Within PBEsol+D3, a (010)-oriented surface of Ga5P2As3 (space group Cm) (thickness t = 3.9 Å) is found to have a calculated direct gap Eg,dir of 1.788 eV. When bulk GaAs0.6P0.4 (alloy, F-43m) is measured, the band gap is 1.91 eV (300 K).
Within HSE06@PBE, a (110)-oriented surface of Zn2GeO4 (space group I-42d) (thickness t = 5.0 Å) is found to have a calculated direct gap Eg,dir of 4.147 eV. Measurements on bulk Zn2GeO4 (R-3) find a band gap of 4.4 eV (powder, diffuse reflectance).
The (010) surface of Mg3ZnO4 (space group C2/m) (7.5 Å film) was studied in HSE06 hybrid DFT, where its calculated direct gap Eg,dir equals 2.815 eV.
baddeleyite-type HfO2 was studied in LAK, where its calculated direct gap Eg,dir equals 4.870 eV. Measurements on it find a smallest direct gap of 5.61 eV (monoclinic, powder, 300 K, diffuse reflectance).
Within SCAN, a (11-20)-oriented surface of HgZnSeTe (space group P3m1) (thickness t = 8.6 Å) is found to have a calculated direct gap Eg,dir of 1.276 eV.
Mg2STe (space group Cm) was studied in PW91, where its calculated direct gap Eg,dir equals 1.839 eV.
A (100)-oriented surface of Cd2ZnS2Se (space group I-4m2) (thickness t = 4.1 Å) was studied in r2SCAN meta-GGA, where its calculated direct gap Eg,dir equals 2.370 eV.
Ga2TeSe (space group R3m) was studied in HSE06@PBE, where its calculated direct gap Eg,dir equals 0.712 eV. As measured, GaTe0.5Se0.5 (alloy, monoclinic, C2/m) has a band gap of 1.8 eV (nanostructure, photoluminescence).
A (001)-oriented surface of Ge-III (3.6 Å film with H-terminated surfaces) was studied in DFT-LDA (remark: doubtful: the cells may differ in a second way, such as a distortion that only some of them made, so their differences needn't come from the stated change), where its calculated direct gap Eg,dir equals 2.859 eV.
Within DFT-LDA, the (11-20) surface of Y2ScAlO6 (space group R-3) (5.5 Å film) is found to have a calculated direct gap Eg,dir of 3.675 eV.
A slab cut parallel to the (0001) plane of Si3N4 (around 7 Å in thickness) was studied in HSE06@PBE, where its calculated direct gap Eg,dir equals 3.256 eV.
Within HSE06@PBE, a (11-20)-oriented surface of CaMg2Bi2 (space group P-3m1) (thickness t = 7.1 Å) is found to have a calculated direct gap Eg,dir of 0.874 eV.
Within HSE06@PBE, the (0001) surface of ilmenite-type MgSnO3 (space group R-3) (4.7 Å film) is found to have a calculated direct gap Eg,dir of 4.859 eV.
A (11-20)-oriented surface of GaAlAsSb (space group P3m1) (thickness t = 8.4 Å) was studied in rSCAN, where its calculated direct gap Eg,dir equals 1.495 eV.
The (10-10) surface of wurtzite BeO (space group P63mc) (7.0 Å film) was studied in GGA-PBE, where its calculated direct gap Eg,dir equals 5.618 eV. As measured, bulk BeO (bromellite, P63mc) has a band gap of 10.2 eV.
ZnSnO3 (space group C2/m) was studied in PBE0+D3(BJ), where its calculated direct gap Eg,dir equals 3.964 eV. Experiment gives ZnSnO3 (R-3) an optical gap of 3.7 eV (at an unstated temperature, by optical absorption).
A (11-20)-oriented surface of K2Pb2PSb (space group P3m1) (thickness t = 6.7 Å) was studied in HSE06@PBE, where its calculated direct gap Eg,dir equals 0.801 eV.
Within PW91, a (010)-oriented surface of Al3As2Sb (space group Imm2) (thickness t = 12.5 Å) is found to have a calculated direct gap Eg,dir of 1.165 eV.
Within HSE06 hybrid DFT, the (11-20) surface of AlCu2InO4 (space group P-3m1) (4.7 Å film) is found to have a calculated direct gap Eg,dir of 1.478 eV.
Within DFT-LDA, the (11-20) surface of CdZnS2 (space group R3m) (7.9 Å film) is found to have a calculated direct gap Eg,dir of 2.002 eV.
Within GGA-PBE, a (010)-oriented surface of GaAl2P2As (space group Imm2) (thickness t = 11.7 Å) is found to have a calculated direct gap Eg,dir of 1.638 eV.
Within HSE06@PBE, a (100)-oriented surface of CdZn2S3 (space group I-4m2) (thickness t = 7.9 Å) is found to have a calculated direct gap Eg,dir of 2.966 eV.
A (001)-oriented surface of CaC2 (space group I4/mmm) (thickness t = 15.8 Å) was studied in SCAN, where its calculated direct gap Eg,dir equals 1.896 eV.
Within HSE06@PBE, a two-dimensional structure of Cd3Br4Cl2 (space group P-1) (2-layer) is found to have a calculated direct gap Eg,dir of 4.418 eV.